Computed values

compound, space group, case, theory, remark, result, experiment
orthorhombic In2Ga3P4As(1 0 0) surface, #44, film thickness 6.0 Å, HISS, -, ionization energy 5.74 eV, -
tetragonal SrRh4P3, #123, "neutral V_Sr, 32-atom supercell, referenced to the pure elements", vdW-DF2, doubtful: it includes the strain energy of another functional's geometry, energy of formation 2.47 eV, -
tetragonal Ta2VSi2, #127, "Cr_V, substitution level 1/6", r²SCAN, "doubtful: the cells may be in different spin or electronic states, so their differences needn't come from the stated change", substitutional energy 0.51 eV, -
Mg3RuZn8, P3m1, "neutral Mg vacancy (next to 4 Mg and 12 Zn), 36-atom cell", HSE06, -, density of states within about 0.4 eV of the Fermi energy 0.202 states/eV per atom, -
Pb3CdS2Se2, R-3m, "Ag substituting for Cd, 1 in 4", GGA-PBEsol, -, theoretical max. energy gap near E_F 0.387 eV; theoretical energy gap between occupied and unoccupied states 0.000 eV, -
monoclinic In3AlP3Sb, #6, "Bi_Sb, substitution level 1/4", OFR2, doubtful: it includes the strain energy of another functional's geometry, substitutional energy 0.55 eV, -
Sr2WAgO6, C2/m, "La substituting for Sr, 1 in 6", GGA-PBEsol, -, density of states within about 0.4 eV of the Fermi energy 0.213 states/eV per atom, -
ScMoO4F, C2/m, "(001) surface, 14.8 Å film", PET-OMAD-S (machine-learned potential), -, surface formation energy 0.35 J/m², -
K2HfTaO6, Fm-3m, "La substituting for K, 1 in 8", r2SCAN+D3(BJ)-ATM, -, density of states within about 0.4 eV of the Fermi energy 0.368 states/eV per atom, -
tetragonal Zn2TiO4, -, "Co_Zn (6-fold site), substitution level 1/8", vdW-DF2, -, total magnetic moment per cell 3 μ_B; largest single-site spin moment (m_max) 2.511 μ_B, -
triclinic ZnIn2S2Se2, #1, "P_S (site 2 of 2), substitution level 1/10", HSE06, -, theoretical max. energy gap near E_F 1.439 eV; theoretical energy gap between occupied and unoccupied states 1.439 eV; total magnetic moment per cell 1 μ_B; largest single-site spin moment (m_max) 0.475 μ_B, -
monoclinic Na2PdO3, #12, "Ca_Na (site 2 of 3), substitution level 1/12", r2SCAN+SOC, "doubtful: a missing or small moment may come from starting with too little spin, or none", substitutional energy -2.54 eV, -
monoclinic K2PbSeTe, #11, "neutral Te_Se, 40-atom supercell, referenced to the pure elements", MACE-MPA-0+D3(BJ) (machine-learned potential), -, energy of formation 0.58 eV, -
trigonal CsLiTeCl6, #149, -, HSE03, -, conduction-band effective mass 1.83 m_e, -
hexagonal ordered Hf0.5Zr0.5N(11-20) surface, #187, film thickness 9.4 Å, GGA-PBEsol, -, WF 3.88 eV, -
La2Sb, P4/nmm, -, r²SCAN, -, cell volume per atom 33.5 Å³ per atom, La2Sb (I4/mmm): volume = 32.32 Å³/atom (diffraction)
monoclinic ZnCd3Si4As8, #5, -, GGA-PBEsol, -, hole effective mass (harmonic mean over directions) 0.122 m_e; excess enthalpy over a mechanical mixture of I-42d ZnSiAs2 and I-42d CdSiAs2 7.886 meV/atom, -
hexagonal Ag3In, #194, -, PET-OMat-S (machine-learned potential), -, E_form -0.06 eV/atom, -
monoclinic Ca2GeS4, #4, "neutral V_S (site 1 of 4), 28-atom supercell, referenced to the pure elements", rMS-RPBEl, doubtful: it includes the strain energy of another functional's geometry, energy of formation 1.63 eV, -
hexagonal Mg5Zn(11-20) surface, #187, film thickness 4.7 Å, r2SCAN+D3(BJ), doubtful: it includes the strain energy of another functional's geometry, surface formation energy 0.98 J/m², -
hexagonal Y3Ir2NiAl3(10-10) surface, #189, film thickness 6.0 Å, HSE06, -, WF 3.15 eV, -
K2LiInAs2, Cmce, "(110) surface, 4.9 Å film", optPBE-vdW, doubtful: it includes the strain energy of another functional's geometry, surface formation energy 0.54 J/m², -
monoclinic ordered CdS0.8Se0.2, #8, "neutral Se_S (site 2 of 4), supercell size: 30 atoms", r²SCAN, -, average outward movement of the atoms coordinating the defect site 0.083 Å; maximum host-atom displacement 0.087 Å, -
tetragonal Nb3Ru, #123, "Sc_Nb (next to 8 Nb), substitution level 1/24", r²SCAN, -, density of states within about 0.4 eV of the Fermi energy 0.617 states/eV per atom, -
monoclinic ZnGa4Al5, #10, -, PET-OMat-S (machine-learned potential), -, Voigt–Reuss–Hill shear modulus 7.09 GPa; Hill-averaged Young's modulus 20.35 GPa; ν_H 0.435; longitudinal sound velocity v_l (polycrystalline) 3.651 km/s; aggregate shear-wave velocity V_S 1.238 km/s; elastic Debye temperature θ_D 162.4 K, -
cubic PdGeTe, #198, "neutral Pd_Ge, 24-atom supercell, referenced to the pure elements", r²SCAN, -, energy of formation 0.89 eV, -
trigonal Sr5Ta2Sb2O15, #156, -, GAM, doubtful: it includes the strain energy of another functional's geometry, E_form -2.24 eV/atom, -
Sc4Pd2CuIn, R-3m, "(10-10) surface, 4.1 Å film", r²SCAN, -, theoretical band gap 0.00 eV, -
tetragonal TiIr2In(1 1 0) surface, #123, film thickness 6.3 Å, r²SCAN, -, WF 4.58 eV, -
monoclinic SnPtO4, #12, "ultrathin sheet, 3L", HSE06+D3, -, conduction-band effective mass 0.63 m_e, -
monoclinic Au3Sn2Ge2(0 0 1) surface, #12, film thickness 6.2 Å, rev-vdW-DF2, doubtful: it includes the strain energy of another functional's geometry, surface formation energy 0.68 J/m², -
hexagonal Hf3Zr3In, #176, "Ti_Zr, substitution level 1/12", GGA-PBEsol, -, density of states within about 0.4 eV of the Fermi energy 1.059 states/eV per atom, -